* Li₃TaSe₄ (space group P-43m): DFT-HSE06 calculated minimum vertical gap between the valence and conduction bands 3.79 eV, calculated E_gap with SO coupling 3.45 eV
* CuTc₂O₈ (space group P-1): r2SCAN+U+rVV10 calculated minimum vertical gap between the valence and conduction bands 2.36 eV
* CaMg₂AlN₃ (space group P6₃mc): DFT-HSE06 calculated minimum vertical gap between the valence and conduction bands 2.80 eV; vs experiment: CaMg2AlN3 (hexagonal layered, split Al site, P63/mmc): band gap 3.54 eV (powder, 300 K, diffuse reflection spectroscopy)
* CaY₂O₄ (space group Pnma): DFT-HSE06 calculated minimum vertical gap between the valence and conduction bands 5.32 eV, calculated E_gap with SO coupling 5.31 eV
* Sr₄SiTeSe (space group I2₁2₁2₁): DFT-HSE06 calculated minimum vertical gap between the valence and conduction bands 1.35 eV, calculated E_gap with SO coupling 1.34 eV
* ZnAl2SnSb4 (space group I-4): DFT-HSE06 calculated minimum vertical gap between the valence and conduction bands 1.05 eV, calculated E_gap with SO coupling 0.63 eV
* InVI3 (space group Cmcm): DFT-HSE06 calculated minimum vertical gap between the valence and conduction bands 2.80 eV
* Cs2LiAlAs2 (space group Cmce): DFT-HSE06 calculated minimum vertical gap between the valence and conduction bands 1.96 eV
* MgTiTeO₆ (space group P4₂nm): DFT-HSE06 calculated minimum vertical gap between the valence and conduction bands 3.62 eV, calculated E_gap with SO coupling 3.62 eV
* CuMgBeAlS4 (space group Pc): DFT-HSE06 calculated minimum vertical gap between the valence and conduction bands 4.12 eV
* TlCa4GdTh3Br23 (space group Pm): DFT-HSE06 calculated minimum vertical gap between the valence and conduction bands 1.30 eV
* Ag2S3 (space group Fdd2): DFT-HSE06 calculated minimum vertical gap between the valence and conduction bands 1.76 eV, calculated E_gap with SO coupling 1.71 eV
* K₅Ti₃ON₅ (space group C2): DFT-r2SCAN calculated minimum vertical gap between the valence and conduction bands 2.13 eV
* CuTcO₄ (space group P2₁/c): DFT-HSE06 calculated minimum vertical gap between the valence and conduction bands 1.28 eV
* CaThBr₆ (space group Pmma): DFT-HSE06 calculated minimum vertical gap between the valence and conduction bands 3.26 eV
* silver(I) molybdate (space group Cmcm): DFT-HSE06 calculated minimum vertical gap between the valence and conduction bands 3.49 eV, calculated E_gap with SO coupling 3.37 eV; vs experiment: Ag2MoO4 (Fd-3m): optical gap 3.38 eV (the highest of five samples, the lowest being 3.30 eV, at an unstated temperature, by diffuse reflectance, on a powder)
* Cd₁₁Zn₄InNTe₁₅ (space group Cm), NSP calculation: HSEsol calculated minimum vertical gap between the valence and conduction bands 1.18 eV, mass per unit volume 5.97 g/cm3
* scandium arsenate (space group P2₁/c): DFT-HSE06 calculated minimum vertical gap between the valence and conduction bands 3.92 eV, calculated E_gap with SO coupling 3.92 eV
* BaGd₂O₄ (space group Pnma): DFT-HSE06 calculated minimum vertical gap between the valence and conduction bands 4.68 eV, calculated E_gap with SO coupling 4.66 eV
* Mo₂SeS₃ (space group P3m1): DFT-HSE06 calculated minimum vertical gap between the valence and conduction bands 1.62 eV, calculated E_gap with SO coupling 1.15 eV; vs experiment: Mo2SeS3 (alloy, P63/mmc): optical gap 1.79 eV (1 layer, photoluminescence)
* Li₃GdNb₂₀O₃₂ (space group P1): DFT-HSE06 calculated minimum vertical gap between the valence and conduction bands 0.54 eV
* Na₆LaSb₃ (space group R-3m): DFT-r2SCAN calculated minimum vertical gap between the valence and conduction bands 1.38 eV
* LiCuCdSiSe₄ (space group P2₁/c): DFT-HSE06 calculated minimum vertical gap between the valence and conduction bands 2.38 eV, calculated E_gap with SO coupling 2.30 eV
* CaLaBiO₂F₄ (space group I4mm): PBE0 calculated minimum vertical gap between the valence and conduction bands 5.97 eV, mass per unit volume 6.05 g/cm3, energy relative to competing phases 26 meV atom⁻¹
* wolframite-type indium vanadate: DFT-HSE06 calculated minimum vertical gap between the valence and conduction bands 3.05 eV
* MgCdIn₂I₆ (space group P2₁/m): DFT-HSE06 calculated minimum vertical gap between the valence and conduction bands 2.51 eV
* CdSb₂O₆ (space group P-31m): DFT-HSE06 calculated minimum vertical gap between the valence and conduction bands 3.87 eV, calculated E_gap with SO coupling 3.56 eV; vs experiment: optical gap 3.48 eV (at an unstated temperature, from a diffuse-reflectance Tauc plot, on a powder)
* Mg2Al2Te2S3 (space group P-3m1): DFT-HSE06 calculated minimum vertical gap between the valence and conduction bands 3.65 eV
* Ba₄IrO₆ (space group R-3c): DFT-HSE06 calculated minimum vertical gap between the valence and conduction bands 1.53 eV
* ilmenite-type magnesium metagermanate: DFT-HSE06 calculated minimum vertical gap between the valence and conduction bands 6.15 eV, calculated E_gap with SO coupling 6.00 eV, mass per unit volume 4.97 g/cm3, energy relative to competing phases 14 meV atom⁻¹; vs experiment: density 4.97 g/cm³ (ilmenite); MgGeO3 (Pbca): optical gap 5.68 eV (polycrystal, 295 K, diffuse reflectance)
* NaAgSiS₃ (space group P2₁), NSP calculation: r2SCAN+rVV10 calculated minimum vertical gap between the valence and conduction bands 2.56 eV
* Ca₂TiVO₆ (space group P2₁/c): DFT-HSE06 calculated minimum vertical gap between the valence and conduction bands 2.13 eV, mass per unit volume 4.19 g/cm3, energy relative to competing phases 18 meV atom⁻¹